Simulation summary

Compound, Symmetry, System, Functional, Remark, Result, measured
Co1 Cu1, P-6m2, "(10-10) biaxial strain, ε∥ = +2.25%, ε⊥ = 0", LDA (VWN), -, net spin moment 0.8 μ_B/atom, -
Al1 Co2 Ir1, P4/mmm, -, PBEsol, doubtful, c 6.818 Å, -
Ge1 Si1, Cm, -, optB88-vdW, doubtful, average electron effective mass 0.24 m0, -
Ta2WCo9, R3m, -, PET-OMat-S (machine-learned potential), without LO-TO splitting, ω_max(Γ) 287 cm⁻¹, -
In1 N2 Sc1, C2/m, +1% (001) biaxial strain, HSE06, -, theoretical band-gap energy 2.5 eV, -
Ga2 La1, P6/mmm, -, PBEsol, without LO-TO splitting, ω_max(Γ) 247 cm⁻¹, -
delafossite copper scandium oxide, R-3m, -, rigid-ion Morse (force field), -, volume 13 Å3/atom, volume 12.75 Å³/atom (diffraction)
Zn2SSe, P3m1, -, LDA, without LO-TO splitting, ω_max(Γ) 313 cm⁻¹, -
Hf1 Pt1 Se2 Te2, Pm, -1.5% (100) biaxial strain, PBE+D3(BJ), -, unit-cell parameter a 6.247 Å; b-axis lattice constant 3.777 Å; c 6.127 Å; ρ 9.041 g/cc; average nearest-neighbor distance 2.619 Å; shortest bond length from Pt to its first coordination sphere 2.600 Å, -
europium(II) telluride, Fm-3m, -, PET-OMat-S (machine-learned potential), -, volume 35 Å3/atom, volume 35.68 Å³/atom (diffraction)
Ag3 Au1 Ga1 In3, Amm2, -3% (010) biaxial strain, PBE, -, "average DOS within approximately ±0.2 eV of the Fermi level 0.352 states/eV per atom; strain energy 7.445 meV/atom; average in-plane normal stress (+ tensile, − compressive) -1.901 GPa", -
Zr4BNS2, P-3m1, -, PET-OMat-S (machine-learned potential), -, bulk elastic modulus 152 GPa, -
B2 TiCu, -, initial space group P4/mmm, AM05, -, degree of spin polarisation around EF -3.34 %; largest on-site spin moment 0.539 Bohr magnetons, -
S5 Ta1 V1, Pm, -, HSE06+D3(BJ), -, theoretical band-gap energy 0.0 eV, -
GaInP2, P3m1, -, PBEsol, -, ΔHf -0.3 eV/atom, -
Fe1 Mn2 Ni4 Pt1, Pmm2, -3% (010) biaxial strain, PBEsol, -, first-shell Fe bond distance (max.) 2.583 Å; (010) out-of-plane strain 3.513 %, -
Fe3 Pb4 Ru1, R3, -, LDA, -, ΔHf 0.6 eV/atom, -
TiSiN2O, Cc, -, LDA, -, theoretical band-gap energy 2.5 eV, -
aluminium tantalate, P-4m2, -, GW (G0W0@PBE), -, theoretical band-gap energy 4.7 eV, -
Ni4 O5, Cmcm, -, PBEsol, -, volume 9 Å3/atom, -
Bi1 Sb3 Se3 Te3, -, "nanosheet, biaxial in-plane strain ε = -1.2%", HSE06@PBE, doubtful, ionization potential (IP) 4.9 eV, -
Co1 Ta1, Pm-3m, -, PBEsol, not the ground state, mean Fermi speed 2.625 10⁵ m/s; degree of spin polarisation around EF -4.56 %; largest on-site spin moment 1.340 Bohr magnetons, -
As1 Bi3 O7, P-1, +0.5% (001) biaxial strain, PBE, -, first-shell As bond distance (max.) 1.986 Å; (001) out-of-plane strain -0.301 %, -
KLiNb2O6, R3m, +0.8% biaxial strain in the (0001) plane, PET-OMat-S (machine-learned potential), -, "strain energy 0.822 meV/atom; average in-plane normal stress (+ tensile, − compressive) 0.941 GPa", -